We ran DFT-PBEsol on orthorhombic NbTi3O8 (space group Cmmm) and found that its lattice parameter a is 6.554 angstrom, its lattice parameter b is 6.606 angstrom and its lattice parameter c is 5.927 angstrom.

We ran DFT-PBEsol on a (100) film of NbSiAs (about 10 Å thick) and found that its lattice parameter a is 3.475 angstrom, its lattice parameter b is 7.877 angstrom, its mean nearest-neighbour distance is 2.564 angstrom and its thickness excluding van der Waals radii is 8.692 angstrom.

We ran DFT-PBEsol on gallium incorporated on the aluminum sublattice in MoAlB MAB phase (on 1 of 10 sublattice sites) and found that its lattice parameter a is 3.187 angstrom, its lattice parameter b is 13.95 angstrom, its lattice parameter c is 3.096 angstrom, its ⟨dNN⟩ at the dopant site is 2.335 angstrom and its relative change in volume per atom is -0.056 %.

When selenium incorporated on the tellurium sublattice (site 2 of 3) in tsumoite (BiTe) (Se doping level: 16.7%) is calculated with PBE+D3(BJ), the lattice parameter a is 4.389 angstrom, the lattice parameter c is 23.49 angstrom, the average distance from the dopant site to its 6 nearest neighbors is 3.137 angstrom and the relative change in volume per atom is -2.514 %.

When PbAlGeH (space group P3m1) is calculated with DFT (r2SCAN), the lattice parameter a is 4.198 angstrom, the D_calc is 6.602 g/cc, the mean nearest-neighbour distance is 2.110 angstrom and the average distance d_avg from Pb to the 3 nearest atoms is 2.546 angstrom.

We ran DFT (r2SCAN) on hexagonal SrAlGe (space group P-6m2) and found that its lattice parameter a is 4.297 angstrom, its lattice parameter c is 4.780 angstrom, its D_calc is 4.067 g/cc, its mean nearest-neighbour distance is 2.802 angstrom and its average distance d_avg from Al to the 3 nearest atoms is 2.481 angstrom. Measurements on it find a = 4.294, c = 4.72 Å (single crystal, 160 K, single-crystal X-ray diffraction).

We ran DFT-PBE on cadmium incorporated on the aluminum sublattice (4-fold site) in trigonal Al2NP (space group P3m1) (Cd doping level: 12.5%) and found that its lattice parameter a is 3.446 angstrom, its lattice parameter c is 6.028 angstrom, its ⟨dNN⟩ at the dopant site is 2.203 angstrom and its relative change in volume per atom is 1.507 %.

We ran rVV10 on tetragonal BiOBr and found that its lattice parameter a is 3.985 angstrom and its lattice parameter c is 8.214 angstrom. Experimentally, BiOBr (P4/nmm) has a = 3.928, c = 8.116 Å (tetragonal).

When orthorhombic WMoGeSi3 (space group Amm2) is calculated with DFT-PBEsol, the lattice parameter a is 4.560 angstrom, the lattice parameter b is 4.567 angstrom, the lattice parameter c is 7.920 angstrom, the D_calc is 8.791 g/cc, the mean nearest-neighbour distance is 2.606 angstrom and the smallest interatomic separation is 2.588 angstrom.

When antimony incorporated on the hafnium sublattice in trigonal HfSSe (space group P3m1) (on 1 of 9 sublattice sites) is calculated with PBE+D3(BJ), the lattice parameter a is 3.679 angstrom, the lattice parameter c is 5.920 angstrom, the average distance from the dopant site to its 6 nearest neighbors is 2.683 angstrom and the relative change in volume per atom is 1.101 %.

We ran DFT-PBE on chalcopyrite LiInTe2 (space group I-42d) and found that its lattice parameter a is 6.525 angstrom and its lattice parameter c is 12.80 angstrom. When it is measured, a = 6.398, c = 12.46 Å.

When monoclinic ordered Ge0.25Si0.75 (space group Pm) is calculated with DFT (r2SCAN), the lattice parameter a is 6.722 angstrom, the lattice parameter b is 3.884 angstrom and the lattice parameter c is 9.507 angstrom.

When orthorhombic ordered In0.75Ga0.25P (space group Amm2) is calculated with DFT (r2SCAN), the lattice parameter a is 4.093 angstrom, the lattice parameter b is 8.197 angstrom and the lattice parameter c is 11.61 angstrom.

We ran DFT-PBE on trigonal Si5C (space group P3m1) and found that its lattice parameter a is 3.611 angstrom and its lattice parameter c is 9.020 angstrom.

We ran DFT-PBEsol on rhombohedral PbCdTe2 (space group R-3m) and found that its lattice parameter a is 4.406 angstrom and its lattice parameter c is 21.47 angstrom.

We ran DFT-PBEsol on orthorhombic PdNiGe2 (space group Pmn21) and found that its lattice parameter a is 3.516 angstrom, its lattice parameter b is 5.536 angstrom, its lattice parameter c is 5.977 angstrom, its D_calc is 8.860 g/cc, its mean nearest-neighbour distance is 2.405 angstrom and its smallest interatomic separation is 2.397 angstrom.